Calculated properties

## F4Sn [I4/mmm]
DFT (LDA) results
mean atomic volume: 12.2 Å^3/atom
experimental value: volume = 13.01 Å³/atom (diffraction)

## Mo3N4Ta [P-3m1]
DFT-PBEsol results
mean atomic volume: 10.0 Å^3/atom

## hexagonal Laves phase CaMg2
SevenNet-0 (machine-learned potential) results
mean atomic volume: 28.4 Å^3/atom
experimental value: volume = 28.74 Å³/atom (293 K, diffraction)

## InScAl2N4 [Pm]
DFT (LDA) results
mean atomic volume: 12.3 Å^3/atom

## AlBN2 [P3m1]
DFT-PBEsol results
mean atomic volume: 8.2 Å^3/atom

## Cd6Zn3HgSe2Te8 [C2]
DFT-PBEsol results
mean atomic volume: 30.7 Å^3/atom

## MnNbP2 [P-3m1]
MACE-MPA-0 (machine-learned potential) results
mean atomic volume: 14.2 Å^3/atom

## TaInS2 [P-6m2]
PET-MAD-S 1.6 (machine-learned potential) results
mean atomic volume: 20.9 Å^3/atom

## HfKLaO6Ti [F-43m]
PBE+U results
mean atomic volume: 13.2 Å^3/atom

## HfO8TiZr2 [I-42m]
DFT-PBEsol results
mean atomic volume: 10.8 Å^3/atom

## ordered TaAs0.5P0.5 [Imm2]
PET-OMAD-S (machine-learned potential) results
mean atomic volume: 16.3 Å^3/atom

## zincblende AlP [F-43m]
DFT-PBE results
mean atomic volume: 20.9 Å^3/atom